DFT results

r²SCAN gives orthorhombic FeCo2B(021) surface (space group Pnma) a surface energy per unit area of 2.74 J/m^2.
r²SCAN gives triclinic Hf15VO32(2-10) surface (space group P1) (remark: may be polar) a surface energy per unit area of 1.50 J/m^2.
r²SCAN predicts that orthorhombic BaAl4S7(001) surface (space group Pmn21) has a surface energy per unit area of 0.51 J/m^2.
When In2Te (phase not stated) is measured, the density is 6.47 g/cm³. r2SCAN+rVV10 gives trigonal In2Te (space group P-3m1) a density ρ of 5.75 g/cm³, an energy above the lowest-energy combination of other phases of 81 meV/atom, a cohesion energy of 2.81 eV/atom and an electronic DOS g(E_F) of 0.21 per eV per atom.
r²SCAN predicts that orthorhombic PtAuAsS2 (space group Cmc21) has a net spin moment of 0.00 μB per atom.
r²SCAN predicts that rhombohedral AlSiTe(0001) surface (space group R-3m) has an ionization potential (IP) of 5.06 eV.
HSE06 predicts that langasite-type Ba3Ga3NbSi2O14 has a heat of formation of -2.74 eV/atom.
HSE06 gives hexagonal Mg9Ge5 (space group P63/m) a calculated minimum direct band gap of 0.19 eV.
r2SCAN+rVV10 gives the (01-12) surface of L11 PdAg (space group R-3m) a surface energy per unit area of 1.53 J/m^2.
r2SCAN+rVV10 predicts that tetragonal Sr2Ca2P2O (space group I4/mmm) has a bulk elastic modulus of 63 GPa.
In experiments on BaZnO2 (P3121), the volume is 17.00 Å³/atom (diffraction). r²SCAN predicts that BaZnO2 (space group P3121) has an atomic volume of 16.8 Å^3/atom.
r²SCAN gives the (131) surface of Gd3GaO6 (space group Cmc21) a surface energy per unit area of 1.32 J/m^2.
evGW0 from r2SCAN predicts that monoclinic YScO2(O2) (space group Cm) has a minimum direct band gap (evGW0) of 6.75 eV.
r²SCAN gives cubic Li2IrAl (space group F-43m) a bulk elastic modulus of 103 GPa.
r2SCAN, averaged at 300 K, over all directions predicts that monoclinic Ag2MgSiS4 (space group Pc) has a mean hole effective mass m_h* of 1.85 m0.
r²SCAN gives α-Sb2O3 a net spin moment of 0.00 μB per atom.
r2SCAN, against HSE06's band edges predicts that Be on Si's site in SiB3 (space group Imma) has an acceptor energy level E_A measured from the top of the valence band of 1.11 eV and a deepest defect level measured from the nearest band edge of 1.07 eV.
PBEsol predicts that the (10-10) surface of Zr2GeN (space group P63/mmc) has an electron work function of 3.42 eV.
r²SCAN predicts that a neutral vacancy on the selenium sublattice (V_Se) in rhombohedral Pd4As3Se5 (space group R3) (selenium-rich environment) has a defect formation enthalpy ΔH_f of 0.81 eV.
HSEsol gives triclinic CrCu3Si8P12 (space group P1) a largest atom-resolved magnetic moment of 3.44 μB, a saturation magnetization of 0.00 T and an energy of the lowest non-ferromagnetic order relative to the ferromagnetic state of -29 meV per magnetic atom.
r²SCAN gives hexagonal ZrMoN2(10-13) surface (space group P63/mmc) an electron work function of 3.23 eV.
r²SCAN gives orthorhombic ScMoSi(101) surface (space group Pnma) (slab: large) a ΔE_O* (r2SCAN) of -3.22 eV.
HSE06 gives zinc blende BeTe a HSE06 hole complexity factor of 2.2, a m_h* in the lightest direction (HSE06) of 0.38 m0, a maximum effective mass of holes over all directions with the HSE06 hybrid functional of 0.38 m0, a minimum vertical separation between the two highest valence bands near the VBM (HSE06) of 0.00 eV, an assured valence-band Fermi surface complexity factor N_v*K* from HSE06 of 2.2 and an assured hole density-of-states effective mass (HSE06) of 0.64 m0.
In the lab, Ag2CdGeS4 (Pna21) shows a band gap of 2.32 eV (UV/vis/NIR diffuse reflectance). HSE06 predicts that orthorhombic Ag2CdGeS4 (space group Pna21) has a calculated minimum direct band gap of 2.01 eV and a calculated E_g (with SOC) of 1.99 eV.